First-principles data

Within r²SCAN+U+rVV10, SrCrCl4 (I4/mcm) is found to have a magnetic moment of 0.0 μB/atom.

Within r2SCAN, GdNaTe₂ (R3̄m) is found to have a crystal density of 5.60 g/cm^3, an E_hull (compound itself excluded from the hull) of -102 meV/atom and a cohesive energy E_c of 3.97 eV per atom.

As measured, Nb2MnO6 (columbite, Pbcn) has a density of 5.26 g/cm³ (pycnometry). Within r2SCAN, Nb₂MnO₆ (P4₂/mnm) is found to have a crystal density of 5.31 g/cm^3 and a cohesive energy E_c of 6.40 eV per atom.

CaO₆H₄ (C2/m) was studied in HSE06, where its theoretical band gap E_g equals 5.3 eV.

TiNi₂Ag₂O₅ (Pm) was studied in r²SCAN+U, where its crystal density equals 6.49 g/cm^3 and its E_hull (compound itself excluded from the hull) equals 19 meV/atom.

Pb3Eu2Te5 (I4/mmm) was studied in r²SCAN+rVV10 (remark: the magnetic order is undecided), where its magnetic moment equals 1.4 μB/atom.

Within r2SCAN, Ni₄As₃P₅ (R3) is found to have a crystal density of 5.94 g/cm^3, an E_hull (compound itself excluded from the hull) of 33 meV/atom, a cohesive energy E_c of 4.02 eV per atom and a N(E_F) of 0.12 per eV per atom.

Within r²SCAN+U+rVV10, CoCsCl₄ (P2₁/c) is found to have an atomic volume of 27 Å³/atom.

VCrI₄ (Imma) was studied in HSE06, where its theoretical direct band gap equals 1.84 eV.

NbScI₇ (C2/m) was studied in r²SCAN+rVV10, where its atomic volume equals 37 Å³/atom.

Within r2SCAN, SnIr₂Zr₂ (Immm) is found to have a theoretical band gap E_g of 0.0 eV.

Within PBEsol, Li₂GeO₃ (P2₁/c) is found to have a magnetic moment of 0.0 μB/atom.

Within HSE06, calcite-type CrBO₃ is found to have a theoretical band gap E_g of 4.5 eV.

Within r²SCAN+rVV10, Cs4SbBr (P4/mmm) is found to have a theoretical band gap E_g of 0.2 eV.

Co₂SeS₃ (Pm) was studied in r2SCAN, where its magnetic moment equals 0.3 μB/atom.

Hf3Ti3Sb2As (P-62m) was studied in r2SCAN, where its crystal density equals 9.61 g/cm^3, its cohesive energy E_c equals 5.28 eV per atom and its N(E_F) equals 0.804 per eV per atom.

Within r²SCAN with spin-orbit coupling, Mg₃La₂Sb₄ (P3̄m1) is found to have a r²SCAN valence-band split-off gap Δ_so of 0.540 eV, a VB-edge spin splitting Δ_v from r2SCAN of 0.000 meV, a valence-band-edge Rashba constant calculated with r²SCAN of 0.00 eV Å, a CB-edge spin splitting Δ_c from r2SCAN of 0.000 meV and a Rashba parameter at the conduction band minimum (r2SCAN) of 0.00 eV Å.

Measurements on Fe2BaO4 (Cmc21) find a volume of 15.40 Å³/atom (diffraction). Within r²SCAN+U, Fe₂BaO₄ (P2₁) is found to have an atomic volume of 16 Å³/atom.

Within r2SCAN, double perovskite OsPr₂LiO₆ (remark: 4f levels left out) is found to have a theoretical band gap E_g of 1.2 eV.

MnNa₂H₂O (R3m) was studied in HSE06, where its theoretical band gap E_g equals 3.6 eV.

Within PBE, Nb₂CaN₂ (R3̄m) (compare: mixture) is found to have a volume per atom (PBE) of 13.76 Å³/atom and a PBE formation energy of -0.949 eV per atom.

Fe₇Ni₁₂O₂₄ (C2/m) was studied in r²SCAN+U (remark: the magnetic order is undecided), where its maximum local magnetic moment equals 3.99 Bohr magnetons, its saturation magnetisation μ_0M_s equals 0.36 T, its magnitude of the spin polarization at the Fermi level equals 34 % and its energy by which FM order is favored over the best competing order equals -92 meV per magnetic atom.

LuCo2Cr3S8 (R-3m) was studied in r2SCAN, where its magnetic moment equals 0.2 μB/atom.

In experiments on Y2WO6 (P21/m), the density is 6630 kg/m³, or 6.63 g/cm³. Within r²SCANh, Y2WO6 (P2/c) is found to have a theoretical direct band gap of 4.69 eV, a theoretical E_g (with SOC) of 4.60 eV, a crystal density of 6.83 g/cm^3 and an E_hull (compound itself excluded from the hull) of -62 meV/atom.

In experiments on CsScCl3 (P63/mmc), the volume is 28.28 Å³/atom (diffraction). Within HSEsol, CsScCl3 (P63/mmc) is found to have an atomic volume of 28 Å³/atom.

MoHfP (P6̄2m) (without spin polarization) was studied in r2SCAN, where its theoretical band gap E_g equals 0.0 eV.

BiAg₃Cl₆ (R3̄) was studied in r²SCAN+rVV10, where its formation energy per atom equals -0.9 eV per atom.

Ca4LaC2 (I4/mmm) was studied in r2SCAN, where its magnetic moment equals 0.1 μB/atom.

NiB₂O₄ (C2/c) was studied in r2SCAN, where its magnetic moment equals 0.0 μB/atom.

MoSeCl₃ (C2/c) was studied in r²SCAN+rVV10, where its theoretical band gap E_g equals 1.6 eV.

WP₂ (Cmc2₁) was studied in r2SCAN, where its magnetic moment equals 0.0 μB/atom.

Within r²SCAN+rVV10, CsRbLu2O4 (P-6m2) is found to have a magnetic moment of 0.0 μB/atom.